First-principles data

compound; symmetry; case; theory; result; lab value
rock-salt ScBi; Fm-3m, no. 225; -; LDA; "density of states within about 0.2 eV of the Fermi level 0.197 states/eV per atom; mean Fermi velocity 6.520 10⁵ m/s"; -
ordered Sn0.25Si0.75; P3m1, no. 156; -; revPBE; density of states within about 0.2 eV of the Fermi level 0.076 states/eV per atom; -
tantalum phosphide (TaP); P-6m2, no. 187; -; PBEsol; "density of states within about 0.2 eV of the Fermi level 0.147 states/eV per atom; shear modulus (Hill average) 133.4 GPa; Young's modulus (Hill average) 332.1 GPa; elastic constant C11 309.2 GPa; elastic constant C12 125.4 GPa; elastic constant C13 170.6 GPa"; -
Nb-Mo compound NbMo3; P4/mmm, no. 123; -; r2SCAN; "density of states within about 0.2 eV of the Fermi level 0.487 states/eV per atom; mean Fermi velocity 7.446 10⁵ m/s; shear modulus (Hill average) 107.8 GPa; Young's modulus (Hill average) 282.4 GPa; elastic constant C11 382.4 GPa; elastic constant C12 218.0 GPa"; -
face-centered cubic Ir; -; at 10 GPa; rev-vdW-DF2; "density of states within about 0.2 eV of the Fermi level 0.905 states/eV per atom; mean Fermi velocity 7.960 10⁵ m/s; Drude plasma energy (mean over directions) 10.74 eV; resistivity times mean free path, ρλ (mean over directions) 3.659 10⁻¹⁶ Ω m²"; Ir (Fm-3m): product of resistivity and mean free path = 3.8 10⁻¹⁶ Ω m² (film, 295 K, by Fuchs' model, Fuchs-Sondheimer fit of resistivity against thickness)
rock-salt TiC; Fm-3m; -; r2SCAN; "density of states within about 0.2 eV of the Fermi level 0.130 states/eV per atom; Drude plasma energy (mean over directions) 3.797 eV; resistivity times mean free path, ρλ (mean over directions) 23.51 10⁻¹⁶ Ω m²"; -
Pd-Cd compound Pd2Cd3; P-3m1, no. 164; -; PBEsol; "density of states within about 0.2 eV of the Fermi level 0.382 states/eV per atom; shear modulus (Hill average) 24.39 GPa; Young's modulus (Hill average) 67.77 GPa; elastic constant C11 138.4 GPa; elastic constant C12 91.96 GPa; elastic constant C13 67.44 GPa"; -
B2 RhIn; -; -; PBEsol; "density of states within about 0.2 eV of the Fermi level 0.556 states/eV per atom; mean Fermi velocity 3.860 10⁵ m/s; Drude plasma energy (mean over directions) 4.986 eV; resistivity times mean free path, ρλ (mean over directions) 11.93 10⁻¹⁶ Ω m²"; -